## Ag2 Cd1 Gd2 (P4/mbm, tetragonal)
r²SCAN results
volume per atom: 24.4 Å^3/atom

## ThSb2 (P4/nmm)
r2SCAN+rVV10 results
volume per atom: 29.4 Å^3/atom
observed: volume = 28.97 Å³/atom (diffraction)

## I6 Li2 Tc1 (R-3, rhombohedral)
r2SCAN+rVV10 results
volume per atom: 32.2 Å^3/atom

## Cd3 Mg12 Ru4 Sm5 (Cmmm, orthorhombic)
r²SCAN results
volume per atom: 21.9 Å^3/atom

## In1 Na1 Se4 Zn2 (R-3m, rhombohedral)
r²SCAN results
volume per atom: 23.6 Å^3/atom

## NiF3 (R-3)
r²SCAN results
volume per atom: 10.6 Å^3/atom

## Li1 Na1 Ni2 O4 (C2/m, monoclinic)
r2SCAN+U results
volume per atom: 9.1 Å^3/atom

## Ba1 Ge2 Mg2 (I4/mmm, tetragonal)
r²SCAN results
volume per atom: 24.7 Å^3/atom
observed: volume = 24.71 Å³/atom (diffraction)

## bixbyite Al₂O₃
HSE06 results
volume per atom: 8.7 Å^3/atom
observed: Al2O3 (R-3c): volume = 8.47 Å³/atom (diffraction)

## F1 H1 O1 Zn1 (P2₁, monoclinic)
r²SCAN results
volume per atom: 10.0 Å^3/atom
observed: F1 H1 O1 Zn1 (Pnma): volume = 9.38 Å³/atom (diffraction)

## As4 K2 Ni1 Sn3 (P-3m1, trigonal)
r²SCAN results
volume per atom: 26.4 Å^3/atom

## Li2GdAlS4 (I-42m)
r²SCAN results
volume per atom: 18.9 Å^3/atom

## CaNi2Cl6 (Fddd)
r2SCAN+U results
volume per atom: 22.4 Å^3/atom

## Ba2 Bi1 Nb1 O6 (R-3, rhombohedral)
HSE06 results
volume per atom: 15.7 Å^3/atom

## KLuO2 (R-3m)
GGA-PBE results
volume per atom: 15.7 Å^3/atom

## HfTaRu2Sb2 (I-42d)
GGA-PBE results
volume per atom: 20.4 Å^3/atom